Calculated properties

Zn2SnGeP4 (space group I-4) by GGA-PBEsol => E_f -0.20 eV per atom
ZnIn₂Te₄ (space group I4̄) by GGA-PBEsol => lowest optical phonon frequency at Γ (imaginary shown as negative) 49.34 cm⁻¹, orientation-averaged phonon thermal conductivity at 300 K 2.530 W m⁻¹ K⁻¹, κ_lat ⊥ c at 300 K 2.487 W m⁻¹ K⁻¹, c-axis lattice thermal conductivity at 300 K 2.617 W m⁻¹ K⁻¹, orientation-averaged phonon thermal conductivity at 300 K for isotopically pure material 2.560 W m⁻¹ K⁻¹; vs observed: thermal conductivity = 2.1 W/(m K) (300 K)
Ta2Ti (space group I4/mmm) by HSE => computed energy band gap 0.00 eV
Li7O2Cl3 (space group I4/mmm) by GGA-PBEsol => lowest optical phonon frequency at Γ (imaginary shown as negative) 105.6 cm⁻¹, ⟨ε∞⟩ 3.165, polarization-averaged long-wavelength refractive index 1.779, signed birefringence (nε − nω) -0.004
TaIrCoAl (space group R3m), -1% biaxial strain parallel to (110) by HSE => computed energy band gap 1.09 eV
InAl₂PAs₂ (space group Imm2), pressure: 1 GPa by MACE-MPA-0 (machine-learned potential) => cell volume per atom 23.9 Å^3/atom
LaNiZnGe₂ (space group I4̄m2) by SevenNet-l3i5 (machine-learned potential) => lowest optical phonon frequency at Γ (imaginary shown as negative) -33.34 cm⁻¹
ScVO₄ (space group C2/m) by GW (G0W0@HSE06) => computed lowest direct band-gap energy E_dir 4.655 eV; vs observed: ScVO4 (I41/amd): optical gap = 3.49 eV (77 K, lowest band of the luminescence excitation spectrum)
YBi2O4Br (space group P4/mmm) by HSE => computed energy band gap 2.30 eV
Ba₂SrTiSn₂O₉ (space group P3̄m1) by r2SCAN-L => conduction-band effective mass 0.55 m₀
Ti₂CSi (space group Imm2) by HSE (remark: doubtful: the cells may differ in a second way, such as a distortion that only some of them made, so their differences needn't come from the stated change) => average DOS within approximately ±0.2 eV of the Fermi level 0.519 states/eV per atom, average Fermi velocity 2.916 10⁵ m/s
BaSr₃I₄Br₄ (space group Pm) by HSE (remark: doubtful: it includes the strain energy of another functional's geometry) => BaIBr–SrIBr mixing energy (Pnma endmembers as reference) 3.493 meV per atom
PbGe₂Si₇ (space group R3m) by DFT-LDA => average DOS within approximately ±0.2 eV of the Fermi level 0.111 states/eV per atom
Tl₂PdCl₃Br (space group Amm2) by vdW-DF-cx => computed energy band gap 0.64 eV
SiGe (space group P-3m1), +1.5% biaxial strain in the (0001) plane by GFN1-xTB (tight binding) => cell volume per atom 23.6 Å^3/atom
Cu2ZnSiS4 (space group Pmn21), +1.5% biaxial strain in the (001) plane by DD-RSH-CAM => computed energy band gap 3.20 eV; vs observed: unstrained Cu2ZnSiS4 (orthorhombic, wurtzite-derived, Pmn21): band gap = 3.25 eV
NbNi₅ (space group F4̄3m), pressure: 6 GPa by r²SCAN => a 6.476 angstrom, density 9.447 g/cm3, avg. NN distance rNN 2.414 angstrom, d_min(Nb–first shell) 2.686 angstrom, maximum first-shell bond length around niobium 2.804 angstrom, volume strain εV -2.393 %
Y₂Pt₂Cu (space group Immm) by r²SCAN => electrical resistivity at 300 K 26.7 micro-ohm cm
Be₂Zn₂TeSe₃ (space group Pm) by r²SCAN => cell volume per atom 21.2 Å^3/atom
Cu₃PS₄ (space group P4̄3m) by r²SCAN (remark: without LO-TO splitting) => highest phonon wavenumber at q = 0 (without LO–TO splitting) 435 cm⁻¹; vs observed: Cu3PS4 (Pmn21): highest zone-centre phonon = 539 cm⁻¹ (298 K, A' mode, IR and Raman)
CoPSe (space group P2₁3) by DFT-LDA => cell volume per atom 13.7 Å^3/atom
double perovskite Ba₂HoSbO₆ by HSE (remark: not the ground state; doubtful: the run may have ended in a false, metastable or unconverged electronic or spin state) => computed energy band gap 0.00 eV
BeCu2Cl4 (space group I-42m) by r²SCAN => computed energy band gap 2.58 eV
Ti₂Pt₂InBi (space group I4̄2d) by PET-MAD-S 1.6+D3(BJ) (machine-learned potential) => C44 50.50 GPa, largest normal-mode wavenumber at the simulation cell's Brillouin-zone center 242.4 cm⁻¹, νH 0.339, vL (polycrystal) 4.162 km/s, transverse sound velocity vt of the polycrystalline aggregate 2.057 km/s, Debye characteristic temperature from elastic data 252.7 K
As₄S₃O (space group P1) by r2SCAN+D3(BJ) => conduction-band effective mass 0.49 m₀
Pt₂Cu₂AsPS₄ (space group Cm), pressure: 4 GPa by MACE-MPA-0 (machine-learned potential) (remark: without LO-TO splitting) => highest phonon wavenumber at q = 0 (without LO–TO splitting) 417 cm⁻¹
CaIrAl₄Si₂ (space group P4/mmm) by HSE (remark: without LO-TO splitting) => highest phonon wavenumber at q = 0 (without LO–TO splitting) 459 cm⁻¹
Mg₂STe (space group P3m1), pressure: 2 GPa by GGA-PBEsol => lowest optical phonon frequency at Γ (imaginary shown as negative) 55.76 cm⁻¹, orientation-averaged phonon thermal conductivity at 300 K 6.316 W m⁻¹ K⁻¹, κ_lat ⊥ c at 300 K 6.797 W m⁻¹ K⁻¹, orientation-averaged phonon thermal conductivity at 300 K for isotopically pure material 6.446 W m⁻¹ K⁻¹
rutile GeO2 (space group P42/mnm), +2% uniaxial strain along [110], other dimensions held by r²SCAN => total (electronic + ionic) dielectric constant 14.2; vs observed: unstrained GeO2 (P42/mnm): static permittivity = 14.5 (single crystal, in the basal plane, infrared reflectance)
VCrNi₈ (space group P4/m), +2.4% biaxial strain parallel to (001) by r²SCAN => cell volume per atom 10.8 Å^3/atom
Bi₂Sn₃As₆ (space group R3m) by SevenNet-l3i5 (machine-learned potential) => cell volume per atom 25.7 Å^3/atom
Ti₂ZrNi₄Sb₄ (space group I4̄2m), +1.5% shear deformation between [100] and [001] by GGA-PBEsol => lowest optical phonon frequency at Γ (imaginary shown as negative) 102.3 cm⁻¹